Simulation summary

Task: estimate the HSE06+D3(BJ) result for Ta2NbSnS8 (Pmm2) (on the lattice of Ta2NbVS8).
Answer: theoretical bandgap 0.00 eV

Q: What does r2SCAN give for NiAs-type titanium monoselenide (+2% biaxial strain in the (11-20) plane, other dimensions held) (remark: without LO-TO splitting)?
A: The top zone-centre optical mode is 243 cm⁻¹.

Q: What does r2SCAN+SOC give for tetragonal HfTiIr2Cu2Ga2 (No. 115) (remark: doubtful: it includes the strain energy of another functional's geometry)?
A: The formation energy per atom is -0.56 eV per atom.

Experiment gives Zr3O (R-3c) a volume of 17.83 Å³/atom (diffraction).
Q: What does r2SCAN+D3(BJ)-ATM give for rhombohedral Zr3O (No. 167)?
A: The volume is 17.8 A^3/atom.

Experimentally, unstrained TiAu (orthorhombic Pmma) has an ordered moment of 0.15 μB (for Ti, neutron diffraction).
Q: What does rVV10 give for B19 TiAu (+1.5% biaxial strain in the (001) plane)?
A: The density of electronic states g(E) within roughly 0.2 eV on either side of the Fermi level is 0.968 states/eV per atom, the mean Fermi speed is 2.877 10⁵ m/s, the electron spin polarization in an energy window around EF is 20.70 %, the largest on-site spin moment is 0.698 μ_B, the E_strained − E_unstrained is 3.988 meV per atom and the average in-plane stress (tensile positive) is 2.553 GPa.

Q: What does PBEsol give for monoclinic Bi3SbO2Se4 (No. 8)?
A: The CBM effective mass is 0.30 m₀.

Task: estimate the PET-MAD-S 1.6 (machine-learned potential) result for orthorhombic Ag3Cu5 (No. 65).
Answer: formation energy per atom 0.11 eV per atom

Task: estimate the MACE-MPA-0 (machine-learned potential) result for tetragonal Pb3SnTe4 (No. 123).
Answer: volume 34.8 A^3/atom